RbAg2HS2 (I4mm) by r²SCAN → cell volume per atom 21 Å³ per atom
Na<sub>2</sub>InBr<sub>3</sub> (P4/nmm) by r²SCAN+rVV10 → cell volume per atom 29 Å³ per atom
Mo<sub>3</sub>AlSi<sub>5</sub> (C2) by r²SCAN → cell volume per atom 14 Å³ per atom
ZrSb<sub>2</sub>S<sub>5</sub> (C2/m) by r²SCAN+rVV10 → cell volume per atom 26 Å³ per atom
RbTl<sub>2</sub>Cr<sub>3</sub>O<sub>12</sub> (C2/m) by r²SCAN → cell volume per atom 17 Å³ per atom
LaTaON<sub>2</sub> (Cc) by r²SCAN → cell volume per atom 13 Å³ per atom
ScZrRhPd (F-43m) by r²SCAN → cell volume per atom 18 Å³ per atom
TmCuO<sub>3</sub> (R3c) by r²SCAN → cell volume per atom 11 Å³ per atom
Co<sub>4</sub>BeGaSi<sub>2</sub> (R-3m) by r²SCAN → cell volume per atom 10 Å³ per atom
BaGaH<sub>5</sub> (Pmn2<sub>1</sub>) by r²SCAN → cell volume per atom 14 Å³ per atom
NaBeF<sub>3</sub> (R3) by r²SCAN+rVV10 → cell volume per atom 12 Å³ per atom
K<sub>2</sub>AgP (Cmcm) by r²SCAN+rVV10 → cell volume per atom 27 Å³ per atom [experiment: volume = 28.14 Å³/atom (diffraction)]
Ga2GeTe (I-42d) by r²SCAN+rVV10 → cell volume per atom 26 Å³ per atom
CsCo<sub>2</sub>P<sub>2</sub> (I4/mmm) by r²SCAN → cell volume per atom 20 Å³ per atom
K<sub>2</sub>Ta<sub>4</sub>O<sub>11</sub> (R-3c) by r²SCAN → cell volume per atom 12 Å³ per atom
BiNbSe<sub>2</sub> (P-6m2) by r²SCAN+rVV10 → cell volume per atom 24 Å³ per atom
cesium thallium iodide CsTlI3 (R-3) by r²SCAN+rVV10 → cell volume per atom 46 Å³ per atom
PbNbS<sub>2</sub> (P-6m2) by r²SCAN → cell volume per atom 22 Å³ per atom
TlC<sub>2</sub>O<sub>2</sub> (C2/m) by r²SCAN+rVV10 → cell volume per atom 16 Å³ per atom
SrPdAsP (Amm2) by r²SCAN+rVV10 → cell volume per atom 23 Å³ per atom
YbInBi (P4/nmm) by r²SCAN → cell volume per atom 29 Å³ per atom
LaZnGe (P-6m2) by r²SCAN → cell volume per atom 23 Å³ per atom
KWSe<sub>2</sub> (P-1) by r²SCAN → cell volume per atom 22 Å³ per atom
chalcopyrite CuGaS<sub>2</sub> by r²SCAN+rVV10 → cell volume per atom 18 Å³ per atom [experiment: volume = 18.75 Å³/atom (diffraction)]
BiNbO<sub>4</sub> (I4<sub>1</sub>/amd) by r²SCAN → cell volume per atom 16 Å³ per atom [experiment: BiNbO4 (P-1): volume = 13.55 Å³/atom (diffraction)]
ZnGa<sub>2</sub>GeN<sub>4</sub> (Pmn2<sub>1</sub>) by r²SCAN+rVV10 → cell volume per atom 11 Å³ per atom
Cs<sub>3</sub>CoF<sub>6</sub> (Fm-3m) by r²SCAN+U → cell volume per atom 21 Å³ per atom
ZnInPS (Pmn2<sub>1</sub>) by HSE06 → cell volume per atom 23 Å³ per atom
Th<sub>2</sub>GeN<sub>6</sub>Te (R-3) by r²SCAN → cell volume per atom 12 Å³ per atom
GeIr<sub>2</sub>Se<sub>2</sub>S (Pc) by r²SCAN+rVV10 → cell volume per atom 18 Å³ per atom
Cu2Ta3S6 (Cmcm) by optB86b-vdW → cell volume per atom 17 Å³ per atom
TlAlS<sub>2</sub> (I-4m2) by r²SCAN+rVV10 → cell volume per atom 23 Å³ per atom